Formula; Symmetry; Theory; Remark; E_f [eV/atom]; experiment
In7P6As; Cm; PET-OMat-S (machine-learned potential); -; -0.2; -
Cs2MgI4; I4/mmm, no. 139; MS2; doubtful: it includes the strain energy of another functional's geometry; -1.5; -
K3TiCl6; R-3; PBEsol; -; -1.9; -
In2Al3P3S3; Pmm2, no. 25; PBEsol; -; -0.6; -
Y8Ni; P-62m; PET-OMat-S (machine-learned potential); -; -0.1; -
Ni2CuAl; I-4m2, no. 119; PBEsol; -; -0.3; Ni2CuAl (alloy, Pm-3m): formation enthalpy = -155.6 kJ/mol (high-temperature direct reaction calorimetry)
ordered SrPb2I2.5Br3.5; Pm, no. 6; HSE06; doubtful: it includes the strain energy of another functional's geometry; -1.3; -
Hf2PtGe2; C2/m, no. 12; PBEsol; -; -0.8; -